Computed values

[vdW-DF-cx] K2NiF4-type Ba2RuO4 [#139]: cell volume per atom = 14.8 Å³ per atom
[r2SCAN meta-GGA] CuIrO4 (copper iridium oxide) [#65]: cell volume per atom = 10.2 Å³ per atom
[r2SCAN meta-GGA] V3MoO6 (vanadium molybdenum oxide) [#155]: cell volume per atom = 10.2 Å³ per atom
[r2SCAN meta-GGA] Sr-Au-Zn compound Sr2Au5Zn5 [#47]: cell volume per atom = 19.7 Å³ per atom
[r2SCAN meta-GGA] Mg-Zn-Ga compound MgZnGa2 [#123]: cell volume per atom = 16.9 Å³ per atom
[DFT (PBEsol)] Sc3SeS2 [Immm]: cell volume per atom = 17.9 Å³ per atom
[DFT (PBEsol)] La2PtCu3 [Imm2]: cell volume per atom = 20.3 Å³ per atom
[r2SCAN meta-GGA] AcHf2N3 (actinium hafnium nitride) [#164]: cell volume per atom = 14.0 Å³ per atom
[r2SCAN meta-GGA] B2 PdCu [#221]: cell volume per atom = 13.2 Å³ per atom; vs observed: volume = 13.34 Å³/atom (diffraction)
[r2SCAN meta-GGA] Y-Cd-Tl compound YCdTl [#189], spin polarization neglected: cell volume per atom = 25.2 Å³ per atom
[r2SCAN meta-GGA] AlB2-type magnesium diboride [#191]: cell volume per atom = 9.6 Å³ per atom; vs observed: volume = 9.68 Å³/atom (diffraction)
[r2SCAN+rVV10] BiGaO3 (bismuth gallium oxide) [#54]: cell volume per atom = 13.7 Å³ per atom